DFT results

Cu
functional: EAM (force field)
volume per atom: 12 Å^3/atom
measured: volume = 11.81 Å³/atom (diffraction)

TiTaW2N4 (space group #156), at 3 GPa
functional: PET-OMAD-S (machine-learned potential)
volume per atom: 12 Å^3/atom

Hf3Ti2NbN6 (space group Amm2)
functional: PET-OMat-S (machine-learned potential)
enthalpy of formation: -1.6 eV per atom

BaZrO2Cl2 (space group #99), at 4 GPa
functional: DFT (PBEsol)
remark: doubtful
hole effective mass (harmonic mean over directions): 1.483 m₀

ordered Sc0.6Ga0.4N (space group #139), +3% biaxial strain in the (100) plane
functional: DFT (PBEsol)
c: 22.12 Å
ρ_calc: 5.173 g/cm^3
mean nearest-neighbour distance: 2.139 Å
shortest center-to-vertex distance in the Ga coordination polyhedron: 2.033 Å
largest Ga–ligand distance in the first coordination shell: 2.237 Å
strain along the (100) plane normal: -1.394 %

wurtzite BP (space group #186)
functional: DFT (r2SCAN)
calculated minimum direct energy gap: 2.937 eV
measured: BP (F-43m): smallest direct gap = 4.25 eV (film, photo- and electroreflectance)

PdCo2 (space group P-3m1)
functional: DFT (PBE)
ρ_calc: 9.847 g/cm^3
mean nearest-neighbour distance: 2.497 Å
a-axis lattice constant: 2.631 Å
c: 6.311 Å
mean distance d_avg of the 12 nearest atoms from the Co site: 2.593 Å

AgCu2Ti (space group #216)
functional: DFT (PBE)
ρ_calc: 8.030 g/cm^3
mean nearest-neighbour distance: 2.668 Å
a-axis lattice constant: 6.162 Å
mean distance d_avg of the 8 nearest atoms from the Ti site: 2.668 Å

tetragonal PdS
functional: DFT (r2SCAN)
volume per atom: 17 Å^3/atom
measured: volume = 17.07 Å³/atom (diffraction)

HfCrNbN3 (space group #107), on the lattice of HfTiNbN3
functional: DFT (PBE)
basal-plane ρλ: 6.645 10⁻¹⁶ Ω m²

SnH2 (space group I4/mmm)
functional: DFT (PBEsol)
volume per atom: 12 Å^3/atom

La2Mn17C2 (space group #12)
functional: DFT (PBE)
volume per atom: 13 Å^3/atom

HfVSe4 (space group #10), +1.5% biaxial strain in the (100) plane, other dimensions held
functional: PBE+D3(BJ)
remark: doubtful: the average over energy may be far from the value at the Fermi level itself, and can even change the other way
density of states N(E) averaged over approximately EF ± 0.2 eV: 0.483 states/eV per atom
degree of spin polarisation around EF: 76.11 %

Hf2Nb2CrN5 (space group I4/mmm), +2.4% biaxial strain in the (001) plane
functional: DFT (LDA)
magnetization M: 0.2 μB per atom

Sc2InAl2N5 (space group Immm), at 3 GPa
functional: DFT (LDA)
calculated minimum direct energy gap: 1.484 eV

alpha-MoSi2 (space group I4/mmm), at 6 GPa
functional: DFT (PBEsol)
remark: without LO-TO splitting
highest phonon wavenumber at q = 0 (without LO–TO splitting): 452 cm-1
measured: MoSi2 (I4/mmm) at ambient pressure: highest zone-centre phonon = 440 cm⁻¹ (Raman scattering)

ordered KCl0.6Br0.4 (space group #166), +1.2% shear strain between [0001] and [11-20]
functional: DFT (PBEsol)
effective mass of electrons: 0.41 m₀

AgAl (space group #194), on the lattice of CoAl
functional: MS2
density of states N(E) averaged over approximately EF ± 0.2 eV: 0.258 states/eV per atom

Pb5C3Ge2 (space group #160)
functional: DFT (LDA)
volume per atom: 20 Å^3/atom

Ga2AlP2N (space group P3m1)
functional: DFT (PBE)
remark: doubtful
elastic stiffness coefficient c44: 48.96 GPa
isotropic Poisson ratio (VRH): 0.292
Vickers hardness (empirical model): 6.951 GPa
longitudinal sound velocity vl (polycrystalline): 6.361 km s⁻¹
transverse acoustic velocity vT in polycrystalline form: 3.445 km s⁻¹
ΘD (elastic): 442.6 K

LaSc (space group P4/mmm), -1% biaxial strain in the (001) plane
functional: PET-OMat-S (machine-learned potential)
volume per atom: 30 Å^3/atom

ordered Sn0.5Si0.5S2 (space group #5)
functional: SCAN
remark: doubtful: it includes the strain energy of another functional's geometry
enthalpy of formation: -0.5 eV per atom

ordered In0.5Ga0.5P (space group #156), +3.6% shear strain between [1-100] and [11-20]
functional: GFN1-xTB (tight binding)
wavenumber of the lowest-lying optical phonon at the Brillouin zone centre (negative if imaginary): 53.52 cm-1

CaLa2S4 (space group #122), +2% biaxial strain in the (001) plane, other dimensions held
functional: DFT (PBEsol)
low-frequency dielectric constant: 23

YSc2GaN4 (space group #139)
functional: r2SCAN+SOC
remark: doubtful: it includes the strain energy of another functional's geometry
enthalpy of formation: -1.5 eV per atom

ordered Ba0.5Sr0.5TiO3 (space group #123), P4/mmm order with 67% unlike pairs
functional: PET-OMat-S (machine-learned potential)
remark: doubtful: the cells may differ in a second way, such as a distortion that only some of them made, so their differences needn't come from the stated change
volume per atom: 13 Å^3/atom

LiBiV4O12 (space group #2), at 2.5 GPa
functional: DFT (r2SCAN)
hole effective mass (harmonic mean over directions): 0.951 m₀

Ta3N5 (space group #44), -1.5% biaxial strain in the (001) plane
functional: DFT (PBEsol)
effective mass of electrons: 1.17 m₀

Pb7SeTe6 (space group C2/m), +1.6% biaxial strain in the (001) plane
functional: DFT (PBEsol)
largest Pb–ligand distance in the first coordination shell: 3.289 Å
strain along the (001) plane normal: -1.388 %

PdNiIn2 (space group #11)
functional: DFT (LDA)
volume per atom: 16 Å^3/atom

Ta2SiC (space group #123)
functional: DFT (r2SCAN)
volume per atom: 14 Å^3/atom

Mo2N (space group #166), +1.5% uniaxial strain along [0001]
functional: DFT (PBEsol)
volume per atom: 12 Å^3/atom
measured: unstrained Mo2N (I41/amd): volume = 11.76 Å³/atom (diffraction)